When RbBr (rubidium bromide) [#225] (lattice parameters set to KBr values) is calculated with PBE0, the calculated band gap is 6.5 eV. Experimentally, unstrained RbBr (rocksalt, Fm-3m) has a band gap of 7.4 eV.
We ran PBE0@PBE on ordered In0.5Ga0.5N [#31] ((001) biaxial strain, ε_∥ = +2%, ε_⊥ = 0) and found that its calculated band gap is 1.7 eV. As measured, In0.5Ga0.5N (alloy, wurtzite, P63mc) has a band gap of 1.75 eV (film, 295 K, optical absorption).
When Li5PS4Cl2 [#38] (+0.75% uniaxial strain parallel to [010]) is calculated with rev-vdW-DF2, the calculated band gap is 2.6 eV.
We ran PBE+U on MgTiO3 [P4mm] and found that its calculated band gap is 3.3 eV. Measurements on MgTiO3 (geikielite, R-3) find a band gap of 3.7 eV.
We ran LDA on AlCuAg2 [#156] and found that its calculated band gap is 0.0 eV.
When Ag [Fm-3m] (+3% uniaxial strain along [110]) is calculated with SCC-DFTB (tight binding), the calculated band gap is 0.0 eV. As measured, unstrained Ag (Fm-3m) has a band gap of 0 eV (a metal, no gap).
We ran HSE on wurtzite InN [P63mc] and found that its calculated band gap is 0.4 eV. In experiments on InN (P63mc), the band gap is 0.7 eV (300 K, direct).
When Li3BiS3 [R3c] (at 5 GPa) is calculated with GGA-PBE, the calculated band gap is 2.2 eV.
We ran HSE06@PBE on Ba2H3NO6 [#189] and found that its calculated band gap is 4.5 eV.
We ran GGA-PBE on GdFePt [Imma] and found that its calculated band gap is 0.0 eV.
We ran PW91 on ordered KSnAs0.5Sb0.5 [#156] (+2% uniaxial strain parallel to [1-100]) and found that its calculated band gap is 0.2 eV.
We ran GFN1-xTB (tight binding) on AgCl [P63/mmc] and found that its calculated band gap is 2.5 eV. When AgCl (Fm-3m) is measured, the band gap is 3.2 eV (298 K).